Computed values

When trigonal WHfVO₆ [P312] is calculated with DFT-HSE06 (remark: not the ground state; doubtful), the theoretical band gap is 0.61 eV.
When cubic TaRuSb [F-43m] (uniaxial [001] strain of +3.6%) is calculated with DFT-HSE06, the theoretical band gap is 1.19 eV.
We ran DFT-HSE06 on orthorhombic TiNbRh₄Al₂ [Pmm2] and found that its theoretical band gap is 0.00 eV.
When rhombohedral ScAgSeTe [R-3m] (pressure: 0.5 GPa) is calculated with DD-r2SCANH, the theoretical band gap is 1.67 eV.
When tetragonal LaYV₂O₈ [I-4m2] is calculated with DFT-HSE06, the theoretical band gap is 4.49 eV.
When SrAl2Te4 [I422] (on the lattice of CaAl2Te4) is calculated with DFT-HSE06, the theoretical band gap is 2.17 eV.
We ran HISS on HfIr5Al4 [P4/mmm] and found that its theoretical band gap is 0.00 eV.
We ran rVV10 on Al2SnI6 [R3] and found that its theoretical band gap is 1.97 eV.
We ran DFT-r2SCAN on rhombohedral GeSn₉ [R3m] (biaxial ε∥ = +1.5%, (0001) plane) and found that its theoretical band gap is 0.00 eV.
When Sr2AuAs [Fm-3m] (on the lattice of Ba2AuAs) is calculated with DFT-r2SCAN, the theoretical band gap is 0.87 eV.
When cubic ZrFe₄Au [F-43m] (biaxial ε∥ = -1%, (001) plane) is calculated with DFT-PBEsol, the theoretical band gap is 0.00 eV.
When cubic Ba₂Sb [Fm-3m] is calculated with HSEsol, the theoretical band gap is 0.00 eV.
We ran DFT-HSE06 on Mg3HgSe4 [P-43m] (+2.4% biaxial strain in the (111) plane) and found that its theoretical band gap is 2.05 eV.
Experiment gives BAs (F-43m) a band gap of 1.82 eV (zincblende). When cubic boron monoarsenide is calculated with DD-RSH-CAM, the theoretical band gap is 1.85 eV.
When rhombohedral BiFeO3 [R3c] (-2% biaxial strain in the (10-10) plane) is calculated with AM05, the theoretical band gap is 0.84 eV.
We ran DFT-HSE06 on Ti2O [P42/mnm] and found that its theoretical band gap is 0.00 eV.
When TiS2 (P-3m1) is measured, the band gap is 0.3 eV (give or take 0.1, an indirect gap, at an unstated temperature, by angle-resolved photoemission, on a nearly stoichiometric sample). We ran GFN1-xTB (tight binding) on 1T-titanium(IV) sulfide (uniaxial [11-20] strain of +1%) (remark: doubtful: it relaxed to a cell whose proportions differ from the given one's by over 8%) and found that its theoretical band gap is 0.00 eV.
We ran HSEsol on trigonal SrMgAu₂In₂ [P-3m1] and found that its theoretical band gap is 0.00 eV.
We ran N12-SX on orthorhombic SnGeO₄ [Pnc2] and found that its theoretical band gap is 3.64 eV.
We ran PBEsol+D3(BJ) on tetragonal Zn₂SnGeN₄ [I-4] (uniaxial [001] strain of +0.5%) and found that its theoretical band gap is 0.94 eV.
We ran HSE12s on tetragonal AuAg [I4₁/amd] and found that its theoretical band gap is 0.00 eV.
Measurements on Sr2PbO4 (Pbam) find an optical gap of 1.75 eV (roughly, at room temperature, by diffuse reflectance, on a powder). We ran DFT-HSE06 on tetragonal Sr₂PbO₄ (strontium orthoplumbate) [I4/mmm] and found that its theoretical band gap is 2.63 eV.
When InAl3N4 [R3m] (+2.4% biaxial strain in the (0001) plane) is calculated with DFT-HSE06, the theoretical band gap is 2.54 eV.
We ran DFT-HSE06 on monoclinic Cd₂Si₂PSbAs₂ [C2] (uniaxial [010] strain of +1%) and found that its theoretical band gap is 1.24 eV.
We ran DD-RSH-CAM on tetragonal SbVO₄ [I4₁/amd] and found that its theoretical band gap is 2.94 eV.
We ran DFT-r2SCAN on hexagonal KLaO₂ [P6₃/mmc] and found that its theoretical band gap is 4.25 eV.
Experiment gives unstrained ZnS (phase not stated) a band gap of 3.54 eV (298 K). When trigonal ZnS (zinc(II) sulfide) [P3m1] ((10-10) in-plane biaxial strain of -1.5%, no out-of-plane cell relaxation) is calculated with DFT-HSE06, the theoretical band gap is 3.45 eV.
When monoclinic Na₂CaCl₄ [C2/m] is calculated with GW (G0W0@r2SCAN), the theoretical band gap is 8.29 eV.
We ran DFT-HSE06 on cubic TiNiIrAl [F-43m] (pressure: 8 GPa) and found that its theoretical band gap is 0.00 eV.
We ran DFT-PBEsol on tetragonal CsNaLiTaS₄ [I-4] (pressure: 4 GPa) and found that its theoretical band gap is 2.46 eV.
We ran GW (G0W0@HSE06) on Al5PAs4 [I-4] and found that its theoretical band gap is 2.29 eV.
When monoclinic Mg₂Ge₄Te₃Se₃ [Cm] is calculated with GW (G0W0@r2SCAN), the theoretical band gap is 0.76 eV.